compound, symmetry, case, theory, remark, ω_max(Γ) [cm-1], expt.
monoclinic BaAlSiN3, P21, -, DFT (PBEsol), without LO-TO splitting, 936, -
AlB2-type HfB2, P6/mmm, -3% uniaxial strain along [11-20], HSE06 hybrid DFT, without LO-TO splitting, 917, -
monoclinic cesium sodium zinc sulfide (CsNaZnS2), C2/c, -, DFT (PBEsol), without LO-TO splitting, 319, -
orthorhombic strontium copper oxide (SrCuO2), Cmcm, -1% biaxial strain in the (010) plane, PET-OMAD-S (machine-learned potential), without LO-TO splitting, 571, "unstrained SrCuO2 (Cmcm): highest zone-centre phonon 580 cm⁻¹ (single crystal, polarized far-infrared reflectivity fit)"
L21 NbNi2Ga, -, -, PET-OMat-S (machine-learned potential), without LO-TO splitting, 198, -
In2Si, I4/mcm, on the lattice of In2Al, DFT (PBEsol), without LO-TO splitting, 209, -
monoclinic Mg2BrI3, Pm, +1.5% uniaxial strain along [010], HSE06+D3, without LO-TO splitting, 272, -
rhombohedral intermetallic NiCu2In4, R-3m, on the lattice of NiAu2In4, DFT (PBEsol), without LO-TO splitting, 194, -
cubic titanium manganese rhodium germanide (TiMnRhGe), F-43m, -, r2SCAN meta-GGA, without LO-TO splitting, 266, -
orthorhombic scandium aluminum nitride (Sc2AlN3), Pmmm, -, DFT (PBEsol), without LO-TO splitting, 730, -
cubic yttrium indium nitride (Y3InN), Pm-3m, +1.5% biaxial strain in the (001) plane, HSE06 hybrid DFT, without LO-TO splitting, 419, -
trigonal Pb2SiGe3, P3m1, -, DFT (PBEsol), without LO-TO splitting, 305, -